## chromium aluminum carbide (R3m)
DFT-r2SCAN results
lattice parameter a: 2.820 Å
unit cell dimension c: 19.02 Å
volumetric mass density: 5.439 g/cm^3
mean distance to the closest neighbouring atom: 2.122 Å
experiment: Cr2AlC (211 MAX phase, P63/mmc): density = 5.24 g/cm³

## Zn₂PbMg₂Te₅ (R3m)
DFT-r2SCAN results
lattice parameter a: 4.468 Å
unit cell dimension c: 58.63 Å
volumetric mass density: 5.036 g/cm^3
mean distance to the closest neighbouring atom: 2.756 Å

## ordered Cd₀.₂Hg₀.₈Se (I4̄), -4.5% isotropic strain within the (001) plane
DFT-r2SCAN results
lattice parameter a: 9.335 Å
unit cell dimension c: 6.587 Å
volumetric mass density: 7.578 g/cm^3
mean distance to the closest neighbouring atom: 2.650 Å
shortest Se nearest-neighbour distance: 2.642 Å
distance from selenium to the furthest atom in its first coordination sphere: 2.667 Å

## MnGe₂ (P4/mmm), moments aligned ferromagnetically
DFT-PBEsol results
lattice parameter a: 2.847 Å
unit cell dimension c: 5.350 Å
volumetric mass density: 7.664 g/cm^3
mean distance to the closest neighbouring atom: 2.471 Å

## Pd2In (Pnma)
DFT-PBEsol results
lattice parameter a: 5.630 Å
unit-cell parameter b: 4.172 Å
unit cell dimension c: 8.263 Å
volumetric mass density: 11.21 g/cm^3
mean distance to the closest neighbouring atom: 2.719 Å

## Zr₅Se₄ (I4/m)
DFT-r2SCAN results
lattice parameter a: 10.45 Å
unit cell dimension c: 3.662 Å
volumetric mass density: 6.408 g/cm^3
mean distance to the closest neighbouring atom: 2.776 Å
shortest Se nearest-neighbour distance: 2.762 Å
distance from selenium to the furthest atom in its first coordination sphere: 2.882 Å

## nickel monosilicide (P4/mmm)
DFT-PBEsol results
lattice parameter a: 2.618 Å
unit cell dimension c: 3.209 Å
volumetric mass density: 6.552 g/cm^3
mean distance to the closest neighbouring atom: 2.450 Å
experiment: NiSi (Pnma): density = 5.92 g/cm³

## ordered Zr₀.₅Ti₀.₅Co (Fm3̄m)
DFT-r2SCAN results
lattice parameter a: 6.211 Å
volumetric mass density: 7.123 g/cm^3
mean distance to the closest neighbouring atom: 2.689 Å

## WSSe (P6̄m2), +1% isotropic strain within the (0001) plane
r2SCAN+D3(BJ) results
lattice parameter a: 3.264 Å
unit cell dimension c: 12.69 Å
volumetric mass density: 8.365 g/cm^3
mean distance to the closest neighbouring atom: 2.475 Å
shortest W nearest-neighbour distance: 2.427 Å
distance from tungsten to the furthest atom in its first coordination sphere: 2.523 Å

## alpha-AuTi, ε_[001] = -1.6%, uniaxial
DFT-r2SCAN results
lattice parameter a: 3.348 Å
unit cell dimension c: 5.993 Å
volumetric mass density: 12.10 g/cm^3
mean distance to the closest neighbouring atom: 2.723 Å
shortest Au nearest-neighbour distance: 2.723 Å
distance from gold to the furthest atom in its first coordination sphere: 3.348 Å
experiment: unstrained AuTi (P4/nmm): a = 3.335, c = 6.028 Å

## C₄H₅N₃O₂ (P1), under an applied pressure of 6 GPa
r2SCAN+D3(BJ) results
lattice parameter a: 3.395 Å
unit-cell parameter b: 5.328 Å
volumetric mass density: 1.990 g/cm^3
mean distance to the closest neighbouring atom: 1.167 Å
shortest H nearest-neighbour distance: 1.074 Å
distance from hydrogen to the furthest atom in its first coordination sphere: 1.083 Å
experiment: C4H5N3O2 (P1): a = 3.898, b = 5.723, c = 6.267 Å (single crystal, 104.8 K, single-crystal X-ray diffraction, on the paper's own axes)

## NiCoFe₂Mn (P4mm)
DFT-PBEsol results
remark: doubtful
lattice parameter a: 2.462 Å
unit cell dimension c: 17.53 Å
volumetric mass density: 8.884 g/cm^3
mean distance to the closest neighbouring atom: 2.455 Å

## PtMn₃ (P4̄m2)
DFT-PBEsol results
lattice parameter a: 3.662 Å
unit cell dimension c: 3.753 Å
volumetric mass density: 11.87 g/cm^3
mean distance to the closest neighbouring atom: 2.571 Å
shortest Mn nearest-neighbour distance: 2.571 Å
distance from manganese to the furthest atom in its first coordination sphere: 2.673 Å

## W3Se2Te4 (P-6m2), +1% biaxial strain in the (0001) plane
r2SCAN+rVV10 results
lattice parameter a: 3.492 Å
unit cell dimension c: 21.48 Å
volumetric mass density: 8.929 g/cm^3
mean distance to the closest neighbouring atom: 2.671 Å
shortest Se nearest-neighbour distance: 2.578 Å
distance from selenium to the furthest atom in its first coordination sphere: 2.578 Å

## C₄H₉NO₄Se (Pc)
HSE06+D3 results
lattice parameter a: 7.170 Å
unit-cell parameter b: 4.886 Å
unit cell dimension c: 12.03 Å
volumetric mass density: 1.901 g/cm^3
mean distance to the closest neighbouring atom: 1.152 Å
β angle of the conventional unit cell: 117.4 degrees

## SnTi₂N (P6₃/mmc)
DFT-r2SCAN results
lattice parameter a: 3.158 Å
unit cell dimension c: 13.43 Å
volumetric mass density: 6.541 g/cm^3
mean distance to the closest neighbouring atom: 2.315 Å
shortest N nearest-neighbour distance: 2.109 Å
distance from nitrogen to the furthest atom in its first coordination sphere: 2.109 Å

## Cu₇Ge (Fm3̄m)
DFT-r2SCAN results
lattice parameter a: 7.248 Å
volumetric mass density: 9.026 g/cm^3
mean distance to the closest neighbouring atom: 2.563 Å

## rock-salt SnS (Fm-3m), at 1.5 GPa
DFT-r2SCAN results
lattice parameter a: 5.764 Å
volumetric mass density: 5.229 g/cm^3
mean distance to the closest neighbouring atom: 2.882 Å
shortest S nearest-neighbour distance: 2.882 Å
distance from sulfur to the furthest atom in its first coordination sphere: 2.882 Å
(V − V0)/V0: -2.397 %
experiment: SnS (NaCl type, Fm-3m) at ambient pressure: a = 5.8 Å (298 K); SnS (orthorhombic, Pnma) at ambient pressure: density = 5.08 g/cm³

## Pd₃Sc₂Y (P4/mmm), under an applied pressure of 2.5 GPa
DFT-r2SCAN results
lattice parameter a: 3.319 Å
unit cell dimension c: 10.16 Å
volumetric mass density: 7.391 g/cm^3
mean distance to the closest neighbouring atom: 2.850 Å
shortest Sc nearest-neighbour distance: 2.802 Å
distance from scandium to the furthest atom in its first coordination sphere: 2.856 Å

## TiBi₂SrO₆ (R3)
DFT-HSE06 results
lattice parameter a: 5.892 Å
unit cell dimension c: 15.00 Å
volumetric mass density: 7.176 g/cm^3
mean distance to the closest neighbouring atom: 2.091 Å
shortest Bi nearest-neighbour distance: 2.173 Å
distance from bismuth to the furthest atom in its first coordination sphere: 2.379 Å

## GaB₃N₂P₂, sheet
DFT-HSE06 results
lattice parameter a: 3.056 Å
unit-cell parameter b: 5.247 Å
mean distance to the closest neighbouring atom: 1.614 Å
thickness t measured between outermost atomic centres: 3.383 Å
shortest N nearest-neighbour distance: 1.376 Å
distance from nitrogen to the furthest atom in its first coordination sphere: 1.422 Å

## mercuric selenide (P3₂21), ε_[11̄00] = +0.8%, uniaxial
DFT-HSE06 results
lattice parameter a: 4.550 Å
unit cell dimension c: 9.922 Å
volumetric mass density: 7.871 g/cm^3
mean distance to the closest neighbouring atom: 2.492 Å
shortest Hg nearest-neighbour distance: 2.491 Å
distance from mercury to the furthest atom in its first coordination sphere: 2.494 Å
experiment: unstrained HgSe (tiemannite, F-43m): density = 8.24 g/cm³ (calculated from X-ray cell)

## Pd₂MgCaSi₂ (P3̄m1), ε_[112̄0] = -0.5%, uniaxial
DFT-r2SCAN results
lattice parameter a: 4.236 Å
unit cell dimension c: 7.045 Å
volumetric mass density: 5.074 g/cm^3
mean distance to the closest neighbouring atom: 2.621 Å
shortest Mg nearest-neighbour distance: 2.738 Å
distance from magnesium to the furthest atom in its first coordination sphere: 2.856 Å

## Ag₂TeBr₆ (R3̄), ordered, space group R3, 67% unlike pairs
r2SCAN+D3(BJ) results
lattice parameter a: 7.020 Å
unit cell dimension c: 18.44 Å
volumetric mass density: 5.207 g/cm^3
mean distance to the closest neighbouring atom: 2.750 Å